First-principles data

Formula	Space group	Method	Remark	Result	expt.
KYF₄ (potassium yttrium tetrafluoride)	R-3m	PET-MAD-S 1.6 (machine-learned potential)	-	shear modulus (Hill average) 30.08 GPa; Young's modulus (Hill average) 76.67 GPa; elastic constant C11 112.1 GPa; elastic constant C12 51.45 GPa; elastic constant C13 29.65 GPa; elastic constant C33 79.15 GPa	-
InTe (indium monotelluride)	Fm-3m	MACE-MPA-0 (machine-learned potential)	-	shear modulus (Hill average) 14.99 GPa; Young's modulus (Hill average) 39.46 GPa; elastic constant C11 66.46 GPa; elastic constant C12 20.54 GPa; elastic constant C44 11.19 GPa	-
Zr2S3Se	P3m1	MACE-MPA-0+D3(BJ) (machine-learned potential)	-	shear modulus (Hill average) 19.88 GPa; Young's modulus (Hill average) 51.38 GPa; elastic constant C11 133.3 GPa; elastic constant C12 26.91 GPa; elastic constant C13 11.47 GPa; elastic constant C33 49.89 GPa	-
NbTiN2	P-6m2	PET-OMat-S (machine-learned potential)	-	shear modulus (Hill average) 186.6 GPa; Young's modulus (Hill average) 458.2 GPa; elastic constant C11 529.1 GPa; elastic constant C12 151.5 GPa; elastic constant C13 121.0 GPa; elastic constant C33 695.3 GPa	-
CoNi2Al	R-3m	EAM (force field)	doubtful: it relaxed to a cell whose proportions differ from the given one's by over 8%	shear modulus (Hill average) 42.08 GPa; Young's modulus (Hill average) 112.0 GPa; elastic constant C11 188.8 GPa; elastic constant C12 84.83 GPa; elastic constant C13 61.81 GPa; elastic constant C33 198.2 GPa	-
B2 CoAl	Pm-3m	EAM (force field)	-	shear modulus (Hill average) 30.34 GPa; Young's modulus (Hill average) 84.51 GPa; elastic constant C11 140.6 GPa; elastic constant C12 126.8 GPa; elastic constant C44 71.42 GPa	Young's modulus = 294 GPa (B2)
CaMg2Bi2	P-3m1	r2SCAN meta-GGA	-	shear modulus (Hill average) 26.20 GPa; Young's modulus (Hill average) 64.21 GPa; elastic constant C11 76.94 GPa; elastic constant C12 25.75 GPa; elastic constant C13 19.63 GPa	-
RuNiCuAl	P4mm	MACE-MPA-0 (machine-learned potential)	-	shear modulus (Hill average) 65.20 GPa; Young's modulus (Hill average) 174.5 GPa; elastic constant C11 234.6 GPa; elastic constant C12 131.3 GPa; elastic constant C13 169.3 GPa; elastic constant C33 209.7 GPa	-
CsLu₂CAs	P4mm	PET-OMat-S (machine-learned potential)	-	shear modulus (Hill average) 14.52 GPa; Young's modulus (Hill average) 37.35 GPa; elastic constant C11 65.96 GPa; elastic constant C12 41.10 GPa; elastic constant C13 9.13 GPa; elastic constant C33 37.22 GPa	-
ordered Hf₀.₅Ti₀.₅N	P-3m1	PET-OMat-S (machine-learned potential)	-	shear modulus (Hill average) 124.2 GPa; Young's modulus (Hill average) 316.2 GPa; elastic constant C11 392.7 GPa; elastic constant C12 94.62 GPa; elastic constant C13 160.8 GPa; elastic constant C33 504.7 GPa	-
ordered InAs₀.₇₅Sb₀.₂₅	P3m1	PET-OMat-S (machine-learned potential)	-	shear modulus (Hill average) 20.26 GPa; Young's modulus (Hill average) 52.60 GPa; elastic constant C11 72.49 GPa; elastic constant C12 32.62 GPa; elastic constant C13 23.15 GPa; elastic constant C33 88.81 GPa	-
Mg (magnesium metal)	R-3m	PET-OMat-S (machine-learned potential)	-	shear modulus (Hill average) 17.63 GPa; Young's modulus (Hill average) 44.16 GPa; elastic constant C11 55.25 GPa; elastic constant C12 19.06 GPa; elastic constant C13 15.62 GPa; elastic constant C33 56.56 GPa	Mg (P63/mmc): shear modulus = 17 GPa (approximate engineering value); Mg (hcp, P63/mmc): Young's modulus = 45 GPa (298 K)
HfPtS₄	P2/m	rev-vdW-DF2	-	shear modulus (Hill average) 24.23 GPa; Young's modulus (Hill average) 60.69 GPa; Poisson's ratio (Hill average) 0.252	-
ordered In₀.₅Ga₀.₅P₀.₅As₀.₅	Pmm2	PET-OMat-S (machine-learned potential)	-	shear modulus (Hill average) 33.55 GPa; Young's modulus (Hill average) 84.64 GPa; Poisson's ratio (Hill average) 0.261; Vickers hardness (empirical estimate) 5.066 GPa; longitudinal speed of sound in a polycrystal 4.646 km/s; transverse speed of sound in a polycrystal 2.641 km/s	-
hexagonal barium chloride	-	GGA-PBE	-	shear modulus (Hill average) 13.38 GPa; Young's modulus (Hill average) 35.37 GPa; elastic constant C11 51.69 GPa; elastic constant C12 29.39 GPa; elastic constant C13 21.90 GPa	-
ordered MgGe₀.₅Si₀.₅N₂	Pc	PET-MAD-S 1.6+D3(BJ) (machine-learned potential)	-	shear modulus (Hill average) 100.9 GPa; Young's modulus (Hill average) 252.3 GPa	-
hexagonal diamond Si	P63/mmc	PW91	-	shear modulus (Hill average) 62.16 GPa; Young's modulus (Hill average) 151.3 GPa; elastic constant C11 182.3 GPa; elastic constant C12 48.81 GPa; elastic constant C13 32.98 GPa	Si (Fd-3m): shear modulus = 67 GPa (polycrystal, 298 K), Young's modulus = 161 GPa (polycrystal, polysilicon)
zinc-blende GaAs	F-43m	Tersoff (force field)	-	shear modulus (Hill average) 38.61 GPa; Young's modulus (Hill average) 98.58 GPa; energy relative to the wurtzite structure 0.00 meV/atom; Poisson's ratio (Hill average) 0.277; Vickers hardness (empirical estimate) 5.831 GPa; longitudinal speed of sound in a polycrystal 4.848 km/s	shear modulus = 46.6 GPa, Young's modulus = 124 GPa, Poisson's ratio = 0.24, Knoop hardness = 750 kgf/mm² (cubic, 298 K), longitudinal speed of sound = 5.12 km/s
ordered In₀.₂₅Ga₀.₇₅Se	P3m1	PET-MAD-S 1.6+D3(BJ) (machine-learned potential)	-	shear modulus (Hill average) 18.37 GPa; Young's modulus (Hill average) 46.19 GPa; elastic constant C11 89.87 GPa; elastic constant C12 26.14 GPa; elastic constant C13 11.50 GPa; elastic constant C33 37.73 GPa	-
TiMo₃N₄	C2/m	PET-OMAD-S (machine-learned potential)	-	shear modulus (Hill average) 200.4 GPa; Young's modulus (Hill average) 497.5 GPa	-
BP (boron phosphide)	P-6m2	DFT-LDA	-	shear modulus (Hill average) 48.68 GPa; Young's modulus (Hill average) 120.0 GPa; elastic constant C11 427.7 GPa; elastic constant C12 128.3 GPa; elastic constant C13 -0.11 GPa	BP (F-43m): shear modulus = 136 GPa, Young's modulus = 324 GPa
KLaHf₂O₆	P4/mmm	MACE-MPA-0+D3(BJ) (machine-learned potential)	-	shear modulus (Hill average) 92.15 GPa; Young's modulus (Hill average) 235.8 GPa; elastic constant C11 325.5 GPa; elastic constant C12 84.75 GPa; elastic constant C13 107.8 GPa; elastic constant C33 356.3 GPa	-
Ag₃Cu₃Sn₂	Pm	MACE-MPA-0 (machine-learned potential)	-	shear modulus (Hill average) 21.09 GPa; Young's modulus (Hill average) 58.22 GPa	-
Ga₂NP	P3m1	GGA-PBEsol	-	shear modulus (Hill average) 59.26 GPa; Young's modulus (Hill average) 151.2 GPa; elastic constant C11 185.1 GPa; elastic constant C12 71.91 GPa; elastic constant C13 64.00 GPa; elastic constant C33 244.4 GPa	-